Calculated properties

## LaAuZn2Ga in I4mm
BLYP results
remark: doubtful: it includes the strain energy of another functional's geometry
formation energy from the elements: -0.51 eV atom⁻¹

## ScZnAlO4 in R3m
PBEsol results
static dielectric constant ε_0: 13.5

## C49 ZrSi2
HSE06 results
volume per atom: 16.5 A^3/atom
experimental value: volume 16.79 Å³/atom (diffraction)

## MgPbSSe in C2/m
GAM results
formation energy from the elements: -0.56 eV atom⁻¹

## Ag2Al2SSe3 in C2
PBEsol results
polycrystalline transverse sound velocity: 1.896 km s⁻¹
Debye temperature derived from elastic moduli: 222.7 K

## ordered Ta0.5Nb0.5W in F-43m
PET-OMAD-S (machine-learned potential) results
Voigt–Reuss–Hill shear modulus: 67.29 GPa
Hill-averaged Young's modulus: 183.6 GPa
elastic stiffness constant C11: 318.7 GPa
elastic stiffness constant C12: 179.3 GPa
elastic stiffness constant C44: 65.73 GPa
Poisson's ratio from the Hill-averaged bulk and shear moduli: 0.364

## LaGe2 in R-3m
PBEsol results
ab-plane ρ × λ: 13.82 10⁻¹⁶ Ω m²
product of resistivity and electron mean free path along the c direction: 24.56 10⁻¹⁶ Ω m²

## CsRb2KH4 in P4/mmm
N12 results
lowest q = 0 optical phonon frequency ν_opt (minus sign if imaginary): 34.41 cm⁻¹

## ScCuIn in P6_3/mmc
r2SCAN+SOC results
density of states within about 0.2 eV of the Fermi energy: 0.693 states/eV per atom

## CaZn3O4 in R-3m
PET-OMat-S (machine-learned potential) results
lowest q = 0 optical phonon frequency ν_opt (minus sign if imaginary): 81.61 cm⁻¹

## PbMoSe4 in I4_1/a
PBEsol results
lowest q = 0 optical phonon frequency ν_opt (minus sign if imaginary): 18.19 cm⁻¹

## TiPd2 in I4/mmm, +2% uniaxial strain along [100]
PBEsol+DMFT results
largest persistent d-electron local moment in the paramagnet: 0.140 μ_B
highest instantaneous on-site magnetic moment of the d electrons: 1.589 μ_B
quasi-particle mass in units of the bare band mass: 1.144

## Zr5VAu2 in P-4m2
PBEsol results
remark: not the ground state
density of states within about 0.4 eV of the Fermi energy: 0.962 states/eV per atom
spin polarisation in the vicinity of the Fermi level: -2.08 %
Voigt–Reuss–Hill shear modulus: 65.03 GPa
Hill-averaged Young's modulus: 168.3 GPa
largest normal-mode wavenumber at the simulation cell's Brillouin-zone center: 256.0 cm⁻¹
highest spin magnetic moment among all atomic sites: 0.753 μ_B

## kesterite-type Cu2ZnSnSe4, -0.5% biaxial strain in the (100) plane
PET-OMat-S (machine-learned potential) results
volume per atom: 23.8 A^3/atom
experimental value: unstrained Cu2ZnSnSe4 (I-42m): volume 22.93 Å³/atom (diffraction)

## CaZn3SeTe3 in R3m
r2SCAN+D3(BJ)-ATM results
average ε_∞: 6.540
n_∞ (orientational average): 2.557

## MgHfN2 in R-3m, at 7.5 GPa
SCAN0 results
calculated smallest direct gap: 4.515 eV